Simulation summary

When BaAu2Si in P63/mmc (on the lattice of BaNi2Si) is calculated with MACE-MPA-0 (machine-learned potential), the shear modulus (Hill average) is 41.76 GPa, the Young's modulus (Hill average) is 115.7 GPa, the elastic constant C11 is 237.0 GPa, the elastic constant C12 is 154.2 GPa, the elastic constant C13 is 149.1 GPa and the elastic constant C33 is 171.2 GPa.
We ran SevenNet-0 (machine-learned potential) on HgCu₂SiSeTe₃ in Cm, No. 8 and found that its shear modulus (Hill average) is 11.43 GPa, its Young's modulus (Hill average) is 31.75 GPa, its Poisson's ratio (Hill average) is 0.389, its longitudinal speed of sound in a polycrystal is 3.179 km/s, its transverse speed of sound in a polycrystal is 1.356 km/s and its elastic Debye temperature is 151.5 K.
When ceria (cerium(IV) oxide) is calculated with DFT (PBEsol), the shear modulus (Hill average) is 80.78 GPa, the Young's modulus (Hill average) is 212.6 GPa, the elastic constant C11 is 357.8 GPa, the elastic constant C12 is 110.1 GPa and the elastic constant C44 is 60.28 GPa. As measured, CeO2 (Fm-3m) has a shear modulus of 82.7 GPa (cubic fluorite, ceramic, ultrasonic shear sound speed and XRD density), a Young's modulus of 215 GPa (polycrystal, nanoindentation), a C11 of 403 GPa (Brillouin scattering), a C12 of 105 GPa (fluorite, single crystal, 298 K) and a C44 of 60 GPa (Brillouin scattering).
We ran vdW-DF2 on Ga₄GeSb₂Se in I4̄2m, No. 121 and found that its shear modulus (Hill average) is 21.79 GPa, its Young's modulus (Hill average) is 53.72 GPa, its elastic constant C11 is 54.36 GPa, its elastic constant C12 is 23.31 GPa, its elastic constant C13 is 22.70 GPa and its elastic constant C33 is 55.34 GPa.
We ran MACE-MPA-0 (machine-learned potential) on Ni2GaS4 in Fd-3m and found that its shear modulus (Hill average) is 34.65 GPa, its Young's modulus (Hill average) is 91.87 GPa, its elastic constant C11 is 120.0 GPa, its elastic constant C12 is 71.67 GPa, its elastic constant C44 is 44.16 GPa and its Poisson's ratio (Hill average) is 0.326.
When CaCoRh4P2 in Immm is calculated with PET-OMat-S (machine-learned potential), the shear modulus (Hill average) is 60.49 GPa, the Young's modulus (Hill average) is 160.9 GPa, the Poisson's ratio (Hill average) is 0.330, the longitudinal speed of sound in a polycrystal is 5.466 km/s, the transverse speed of sound in a polycrystal is 2.755 km/s and the elastic Debye temperature is 373.6 K.
We ran DFT (PBEsol) on InGa3P3Sb in P3m1 (on the lattice of InGa3As3Sb) and found that its shear modulus (Hill average) is 33.67 GPa, its Young's modulus (Hill average) is 80.60 GPa, its elastic constant C11 is 89.99 GPa, its elastic constant C12 is 26.26 GPa, its elastic constant C13 is 13.64 GPa and its elastic constant C33 is 112.2 GPa.
We ran DFT (r2SCAN) on RbBrF6 in R-3m (on the lattice of CsBrF6) and found that its shear modulus (Hill average) is 2.26 GPa, its Young's modulus (Hill average) is 6.17 GPa, its elastic constant C11 is 13.97 GPa, its elastic constant C12 is 4.96 GPa and its elastic constant C13 is 2.91 GPa.
When CaAl2Bi2 in P63/mmc (on the lattice of CaIn2Bi2) is calculated with DFT (r2SCAN), the shear modulus (Hill average) is 20.65 GPa, the Young's modulus (Hill average) is 48.12 GPa, the elastic constant C11 is 55.61 GPa, the elastic constant C12 is 10.54 GPa, the elastic constant C13 is 8.22 GPa and the elastic constant C33 is 50.57 GPa.
When RhCo₄Ir₃ in P4mm, No. 99 is calculated with MACE-MPA-0 (machine-learned potential), the shear modulus (Hill average) is 141.7 GPa, the Young's modulus (Hill average) is 362.6 GPa, the elastic constant C11 is 499.0 GPa, the elastic constant C12 is 128.6 GPa, the elastic constant C13 is 212.6 GPa and the elastic constant C33 is 367.9 GPa.
We ran PET-OMat-S (machine-learned potential) on Sc2HfAs3 in I4/mmm and found that its shear modulus (Hill average) is 57.15 GPa, its Young's modulus (Hill average) is 143.3 GPa, its elastic constant C11 is 167.5 GPa, its elastic constant C12 is 90.80 GPa, its elastic constant C13 is 31.26 GPa and its elastic constant C33 is 232.1 GPa.
When SbI3 in P-31m (on the lattice of RuI3) is calculated with rVV10, the shear modulus (Hill average) is 20.45 GPa, the Young's modulus (Hill average) is 55.13 GPa, the elastic constant C11 is 89.09 GPa, the elastic constant C12 is 39.40 GPa and the elastic constant C13 is 49.88 GPa.
When AuCdF₅ in P1̄, No. 2 (in the CaAuF₅ lattice) is calculated with SevenNet-0 (machine-learned potential), the shear modulus (Hill average) is 10.80 GPa, the Young's modulus (Hill average) is 26.55 GPa, the Poisson's ratio (Hill average) is 0.229, the longitudinal speed of sound in a polycrystal is 2.462 km/s, the transverse speed of sound in a polycrystal is 1.459 km/s and the elastic Debye temperature is 180.6 K.
When Zn₇Rh in Fm3̄m, No. 225 (in the RhPd₇ lattice) is calculated with SG4, the shear modulus (Hill average) is 34.37 GPa, the Young's modulus (Hill average) is 91.78 GPa, the elastic constant C11 is 114.3 GPa, the elastic constant C12 is 81.99 GPa, the elastic constant C44 is 56.69 GPa and the Poisson's ratio (Hill average) is 0.335.
When RhHfP in Pnma, No. 62 is calculated with PET-OMat-S (machine-learned potential), the shear modulus (Hill average) is 99.03 GPa, the Young's modulus (Hill average) is 256.1 GPa, the Poisson's ratio (Hill average) is 0.293, the longitudinal speed of sound in a polycrystal is 5.440 km/s, the transverse speed of sound in a polycrystal is 2.944 km/s and the elastic Debye temperature is 395.5 K.
We ran PET-OMat-S (machine-learned potential) on Au₅Co in C2/m, No. 12 and found that its shear modulus (Hill average) is 20.27 GPa, its Young's modulus (Hill average) is 57.90 GPa, its Poisson's ratio (Hill average) is 0.428, its longitudinal speed of sound in a polycrystal is 3.074 km/s, its transverse speed of sound in a polycrystal is 1.091 km/s and its elastic Debye temperature is 143.7 K.
When NiMnSrAs₂ in I4̄m2, No. 119 is calculated with MACE-MPA-0 (machine-learned potential) (remark: doubtful: it relaxed to a cell whose proportions differ from the given one's by over 8%), the shear modulus (Hill average) is 23.07 GPa, the Young's modulus (Hill average) is 60.38 GPa, the elastic constant C11 is 107.3 GPa, the elastic constant C12 is 24.83 GPa, the elastic constant C13 is 45.80 GPa and the elastic constant C33 is 51.05 GPa.
We ran DFT (r2SCAN) on Mg₄CsSbP₂ in P4/mmm, No. 123 and found that its shear modulus (Hill average) is 17.13 GPa, its Young's modulus (Hill average) is 42.89 GPa, its elastic constant C11 is 80.81 GPa, its elastic constant C12 is 11.98 GPa and its elastic constant C13 is 10.82 GPa.
We ran MACE-MPA-0 (machine-learned potential) on Ti4Ir2Si3Ge in Amm2 and found that its shear modulus (Hill average) is 94.78 GPa, its Young's modulus (Hill average) is 240.7 GPa, its Poisson's ratio (Hill average) is 0.270, its longitudinal speed of sound in a polycrystal is 6.031 km/s, its transverse speed of sound in a polycrystal is 3.388 km/s and its elastic Debye temperature is 457.8 K.
We ran PET-OMAD-S (machine-learned potential) on Nb₃TiCN₃ in P3m1, No. 156 and found that its shear modulus (Hill average) is 124.4 GPa, its Young's modulus (Hill average) is 325.2 GPa, its elastic constant C11 is 418.2 GPa, its elastic constant C12 is 135.3 GPa, its elastic constant C13 is 259.0 GPa and its elastic constant C33 is 426.2 GPa.
We ran PET-OMAD-S (machine-learned potential) on Al₆PdCa in P4/mmm, No. 123 and found that its shear modulus (Hill average) is 38.70 GPa, its Young's modulus (Hill average) is 98.64 GPa, its elastic constant C11 is 119.5 GPa, its elastic constant C12 is 36.14 GPa, its elastic constant C13 is 56.55 GPa and its elastic constant C33 is 121.7 GPa.
When Zn₂HgS₂Se in R3m, No. 160 is calculated with PET-OMAD-S+D3(BJ) (machine-learned potential), the shear modulus (Hill average) is 21.64 GPa, the Young's modulus (Hill average) is 58.74 GPa, the elastic constant C11 is 95.44 GPa, the elastic constant C12 is 51.51 GPa, the elastic constant C13 is 48.71 GPa and the elastic constant C33 is 134.7 GPa.
When NbZrC₂ in P3̄m1, No. 164 is calculated with PET-OMat-S (machine-learned potential), the shear modulus (Hill average) is 164.5 GPa, the Young's modulus (Hill average) is 403.9 GPa, the elastic constant C11 is 458.1 GPa, the elastic constant C12 is 133.4 GPa, the elastic constant C13 is 150.4 GPa and the elastic constant C33 is 438.7 GPa. In the lab, Zr0.5Nb0.5C (alloy, Fm-3m) shows a Young's modulus of 451 GPa (before irradiation).
We ran hybrid DFT (HSE06) on Mo₁₅Ti in Pm3̄m, No. 221 and found that its shear modulus (Hill average) is 131.0 GPa, its Young's modulus (Hill average) is 339.9 GPa, its elastic constant C11 is 531.4 GPa, its elastic constant C12 is 153.0 GPa, its elastic constant C44 is 102.1 GPa and its Poisson's ratio (Hill average) is 0.297.